{"compound": "SnO", "system": "sheet", "method": "PBEsol", "ionization potential (IP) [eV]": 5.51}
{"compound": "Hf2ZrSe6", "space_group": "P-31m", "system": "sheet, 2 layers", "method": "PBE+D3(BJ)", "cleavage energy E_cl [J m-2]": 0.45}
{"compound": "ordered InP₀.₄As₀.₆", "space_group": "R3m", "method": "PBEsol", "formation energy from the elements [eV atom⁻¹]": -0.19}
{"compound": "Ag", "system": "(001) film, about 10 Å thick", "method": "WC", "density of states N(E) averaged over approximately E_F ± 0.2 eV [states/eV per atom]": 0.256}
{"compound": "wurtzite MgSe", "space_group": "P63mc", "system": "(10-10) surface, 7.3 Å film", "method": "RPBE+D3", "ionization potential (IP) [eV]": 6.35}
{"compound": "MoGeSi(1 1 0)", "space_group": "I4mm", "system": "9.3 Å thick", "method": "MACE-MPA-0 (machine-learned potential)", "specific surface energy [J m-2]": 1.55}
{"compound": "VMo3Te8", "space_group": "Pm", "system": "Br substituting for Te (site 4 of 8), 1 in 16", "method": "LDA", "remark": "doubtful: it includes the strain energy of another functional's geometry", "substitution energy E_sub [eV]": -0.66}
{"compound": "GaAlAsSb", "space_group": "Pmm2", "system": "arsenic-site silicon (Si_As), 1 in every 8 substituted", "method": "r2SCAN", "cell parameter a [Å]": 4.177, "b-axis length [Å]": 4.174, "c [Å]": 5.931, "mean dopant–neighbour distance over the 4 closest atoms [Å]": 2.440, "lattice volume change on a per-atom basis [%]": -0.167}
{"compound": "ordered Zr₀.₅Ti₀.₅O₂(1 0 0)", "space_group": "I4̄m2", "system": "5.9 Å thick", "method": "HSEsol", "calculated E_g (direct) [eV]": 4.303, "measured": "bulk Zr0.5Ti0.5O2 (alloy, Pbcn): band gap 3.65 eV (diffuse reflectance at room temperature)"}
{"compound": "Fe-Pt-Ni-Ag compound Fe₃Pt₆NiAg₂", "space_group": "C2/m", "method": "MACE-MPA-0 (machine-learned potential)", "polycrystalline shear wave velocity [km/s]": 2.223, "θ_D from elastic constants [K]": 302.4}
{"compound": "bismuth vanadium nitride Bi₃V₃N₈", "space_group": "Pm", "system": "neutral missing bismuth atom (Va_Bi) (site 3 of 3), 28-atom cell, chemical potentials of the pure elements", "method": "PBE", "remark": "doubtful", "E_form [eV]": 3.84}
{"compound": "In₂Al₅AsSb₃P₃", "space_group": "Cm", "method": "r2SCAN", "formation energy from the elements [eV atom⁻¹]": -0.41}
{"compound": "barium silver arsenide BaAgAs", "space_group": "P6₃/mmc", "system": "(112̄0) surface, 4.6 Å thick", "method": "HSE06", "electron affinity χ [eV]": 2.38}
{"compound": "tin sulfide SnS₂", "space_group": "I4̄2d", "system": "(1 1 0) surface, 10.9 Å thick", "method": "MACE-MPA-0 (machine-learned potential)", "specific surface energy [J m-2]": 0.42}
{"compound": "sodium tin sulfide Na₄SnS₄", "space_group": "P4̄2₁c", "system": "(0 0 1) surface, 10.4 Å thick", "method": "r2SCAN", "electron affinity χ [eV]": 3.56}
{"compound": "GeSb₂Se₂Te₂", "system": "neutral missing selenium atom (V_Se) (6-fold site) in a sheet, calculated in a cell of 28 atoms", "method": "RPBE", "calculated max. energy gap near E_F [eV]": 0.271, "calculated E_LUMO − E_HOMO [eV]": 0.271}
{"compound": "cubic CaF₂(1 1 1)", "system": "12.6 Å thick", "method": "PBE", "electron affinity χ [eV]": 1.31}
{"compound": "SnGeSb₄Te₈", "space_group": "C2/m", "system": "atomically thin sheet, thickness of 2 layers", "method": "rev-vdW-DF2", "electron affinity χ [eV]": 4.45}
{"compound": "ordered K₀.₅Na₀.₅Au(1 1 0)", "space_group": "P4/mmm", "system": "10.7 Å thick", "method": "PBE", "specific surface energy [J m-2]": 0.22}
{"compound": "FeSi-type OsSi", "space_group": "P213", "system": "neutral Si-on-Os antisite, 32-atom cell", "method": "HSE06", "calculated max. energy gap near E_F [eV]": 0.615, "calculated E_LUMO − E_HOMO [eV]": 0.000, "measured": "undoped OsSi (cubic, P213): band gap 0.34 eV"}
{"compound": "layered Li2MnO3", "space_group": "C2/m", "method": "HSE06", "calculated max. energy gap near E_F [eV]": 4.084, "calculated E_LUMO − E_HOMO [eV]": 4.084, "maximum spin magnetic moment on a single atom [Bohr magnetons]": 2.873, "measured": "optical gap 2.03 eV (roughly, at an unstated temperature, from the optical absorption edge), ordered moment 2.345 μB (for Mn, 6 K, neutron powder diffraction)"}
{"compound": "gallium scandium aluminum oxide GaSc₂AlO₆", "space_group": "R3", "method": "PBE", "GaAl₃O₆–GaSc₃O₆ mixing energy (R3 endmembers as reference) [meV atom⁻¹]": 19.61}
{"compound": "Te₂TiO₆", "space_group": "P2₁/c", "method": "SevenNet-0 (machine-learned potential)", "volume [Å^3/atom]": 17.6}
{"compound": "Ca₂Ti₂O₅S", "space_group": "Amm2", "method": "PW91", "m_h* (harmonic average over directions) [m₀]": 0.929}